We ran AM05 on dilithium peroxide (P42/mmc, #131) and found that its volume is 11 Å³/atom. In experiments on LiO (P63/mmc), the volume is 8.47 Å³/atom (diffraction).